Compound	Symmetry	Case	Functional	Volume per atom [Å³/atom]	experimental value
rhombohedral AlHTe	R-3	-	DFT (r2SCAN)	25	-
monoclinic FeLiRb$_{2}$O$_{4}$	C2	-	DFT-PBE	17	-
GaAl4As5	P21	-	r2SCAN+rVV10	23	-
rhombohedral ordered LaGa$_{0.5}$Al$_{0.5}$O$_{3}$	R-3	-	hybrid DFT (HSE06)	11	-
monoclinic TiCu$_{3}$CsS$_{4}$	P2	-	r2SCAN+rVV10	24	-
tetragonal CdMg$_{2}$Sb$_{2}$	P-4m2	-	DFT (r2SCAN)	29	-
rhombohedral PtMgO$_{3}$	R3c	-	vdW-DF-cx	11	-
Hg3(AsF6)2	C2/m	-	r2SCAN+D4	16	Hg3(AsF6)2 (P21/c): volume 16.97 Å³/atom (diffraction)
BaAlBO4	F-43m	-	DFT (r2SCAN)	14	-
Y4P3	R-3m	-	r2SCANh	25	-
tetragonal YLiRb$_{2}$P$_{2}$	P-4m2	-	DFT (r2SCAN)	29	-
W3CrB2	Fmm2	no spin	DFT (r2SCAN)	12	-
tetragonal TlMnSb	P4/nmm	-	DFT (r2SCAN)	28	-
ScInF6	R-3, no. 148	-	DFT-PBE	17	-
orthorhombic Ac$_{4}$Ca$_{5}$C$_{2}$	Immm	-	r2SCAN+rVV10	39	-
CuAu-ordered In$_{0.5}$Ga$_{0.5}$Sb	P-4m2	-	DFT (r2SCAN)	32	-